{"compound": "Ir5Pt", "space_group": "Cmmm, No. 65", "method": "SevenNet-0 (machine-learned potential)", "average volume per atom [Å³ per atom]": 14.8}
{"compound": "Ag3Sn", "space_group": "P63/mmc, No. 194", "lab value": "Ag3Sn (Pmmn): volume 18.49 Å³/atom (diffraction)", "method": "DFT (PBEsol)", "average volume per atom [Å³ per atom]": 18.2}
{"compound": "MoCr8", "space_group": "I4/mmm", "method": "DFT (PBEsol)", "average volume per atom [Å³ per atom]": 11.7}
{"compound": "In3P2As", "space_group": "Pmn21, No. 31", "method": "DFT (r2SCAN)", "average volume per atom [Å³ per atom]": 26.6}
{"compound": "Ba2Pt2InSnGe4", "space_group": "P4mm, No. 99", "method": "HSEsol", "average volume per atom [Å³ per atom]": 22.6}
{"compound": "Sr3HfFe2O9", "space_group": "P-3m1, No. 164", "method": "DFT (PBEsol)", "average volume per atom [Å³ per atom]": 11.8}
{"compound": "MgZn2CdO4", "space_group": "Pmmm", "method": "SevenNet-0 (machine-learned potential)", "average volume per atom [Å³ per atom]": 11.0}
{"compound": "Mg2SnGeN4", "space_group": "Pc, No. 7", "method": "PET-OMAD-S (machine-learned potential)", "average volume per atom [Å³ per atom]": 12.8}
{"compound": "ZnCdMnNbO6", "space_group": "P1, No. 1", "method": "DFT (r2SCAN)", "average volume per atom [Å³ per atom]": 11.3}
{"compound": "La2Pt2SiGe3", "space_group": "Amm2, No. 38", "method": "DFT (PBEsol)", "average volume per atom [Å³ per atom]": 20.3}
{"compound": "CoPdSn2", "space_group": "P-3m1", "method": "PET-OMat-S (machine-learned potential)", "average volume per atom [Å³ per atom]": 18.9}
{"compound": "LaNiAgSi2", "space_group": "P4/nmm", "method": "DFT (r2SCAN)", "average volume per atom [Å³ per atom]": 17.8}
{"compound": "ScAgTe2", "space_group": "P-421m, No. 113", "method": "hybrid DFT (HSE06)", "average volume per atom [Å³ per atom]": 26.8}
{"compound": "Ti4AuGa3", "space_group": "P4/mmm, No. 123", "method": "DFT (PBEsol)", "average volume per atom [Å³ per atom]": 15.4}
{"compound": "Hf2ZrTl6Ga3", "space_group": "Fmmm, No. 69", "method": "DFT (PBEsol)", "average volume per atom [Å³ per atom]": 21.2}
{"compound": "SrAuCuSi2", "space_group": "I-4m2, No. 119", "method": "DFT (r2SCAN)", "average volume per atom [Å³ per atom]": 18.6}
{"compound": "Ga2SSe2", "space_group": "Cm, No. 8", "method": "DFT (r2SCAN)", "average volume per atom [Å³ per atom]": 24.1}
{"compound": "Na4Ag2I5Cl", "space_group": "C2/m, No. 12", "method": "MACE-MPA-0 (machine-learned potential)", "average volume per atom [Å³ per atom]": 31.8}
{"compound": "Zr8Fe3Pt", "space_group": "C222, No. 21", "method": "DFT (PBEsol)", "average volume per atom [Å³ per atom]": 18.5}
{"compound": "ZnHgS2", "space_group": "Pmc21, No. 26", "method": "DFT (r2SCAN)", "average volume per atom [Å³ per atom]": 22.6}
{"compound": "FePdNi", "space_group": "P-6m2, No. 187", "method": "hybrid DFT (HSE06)", "average volume per atom [Å³ per atom]": 13.3}
{"compound": "Mn2Fe2PtNi", "space_group": "Amm2", "method": "DFT (r2SCAN)", "remark": "doubtful: it relaxed to a cell whose proportions differ from the given one's by over 8%", "average volume per atom [Å³ per atom]": 13.3}
{"compound": "Ge3Si3N8", "space_group": "Cc", "method": "MS1", "average volume per atom [Å³ per atom]": 11.4}
{"compound": "Ca4Pt2Pd", "space_group": "R-3m", "method": "HISS+SOC", "average volume per atom [Å³ per atom]": 24.5}